Task: estimate the LAK result for In4GaP3Sb2 (R3m) (-3% biaxial strain in the (11-20) plane).
Answer: calculated bandgap energy 0.00 eV

Task: estimate the HSE result for Al2CTe (R3m) (applied [1-100]–[0001] shear of +3%).
Answer: calculated bandgap energy 0.34 eV

Task: estimate the r²SCAN+D3(BJ) result for ordered GaTe0.5Se0.5 (R3m) (biaxial ε_∥ = -2.4%, (0001) plane).
Answer: calculated bandgap energy 1.09 eV
In the lab, GaTe0.5Se0.5 (alloy, monoclinic, C2/m) shows a band gap of 1.8 eV (nanostructure, photoluminescence).

Task: estimate the HSE06@PBE result for GaAl3N4 (P-4m2).
Answer: calculated bandgap energy 4.52 eV
Measurements on Al0.75Ga0.25N (alloy, wurtzite, P63mc) find a band gap of 5.25 eV (film, 300 K, deep-UV photoluminescence).

Q: What does SCAN give for barium carbonate (BaCO3) (R32)?
A: The calculated bandgap energy is 4.81 eV.

Q: What does GGA-PBE give for Hf4Zr3C3N4 (I4mm) ([100] axis strained by +2%, remaining dimensions unchanged)?
A: The calculated bandgap energy is 0.00 eV.

Q: What does AM05 give for L12 Ni3Ge (at 6 GPa)?
A: The calculated bandgap energy is 0.00 eV.

Q: What does PBE0 give for ordered In0.5Ga0.5As (P3m1)?
A: The calculated bandgap energy is 1.06 eV.
In experiments on In0.5Ga0.5As (alloy, F-43m), the band gap is 0.81 eV.

Q: What does HSE06@PBE give for Cd2ZnS2Se (P3m1) (applied [0001]–[1-100] shear of +4.5%)?
A: The calculated bandgap energy is 1.42 eV.

Task: estimate the LDA result for SnZrSe4 (I-4) (biaxial ε_∥ = +1%, (001) plane).
Answer: calculated bandgap energy 0.86 eV

Q: What does GGA-PBE give for a 2D form of diindium tritelluride (In2Te3) (biaxial strain ε_∥ = -2%)?
A: The calculated bandgap energy is 0.00 eV.

Task: estimate the PBEsol0 result for ordered AlAs0.5Sb0.5 (P3m1).
Answer: calculated bandgap energy 1.77 eV

Q: What does PBE0 give for SrAl2TiO6 (R32)?
A: The calculated bandgap energy is 3.82 eV.

Q: What does SCAN give for PbNbAsO6 (P312)?
A: The calculated bandgap energy is 1.52 eV.

Task: estimate the PBE0@PBE result for CdMg2O3 (P3m1).
Answer: calculated bandgap energy 3.11 eV

Q: What does HSE06@PBE give for indium(III) oxide (In2O3) (C2/m) (uniaxial strain ∥ [001]: +1%)?
A: The calculated bandgap energy is 2.45 eV.
Experiment gives unstrained In2O3 (Ia-3) a band gap of 2.8 eV (indirect).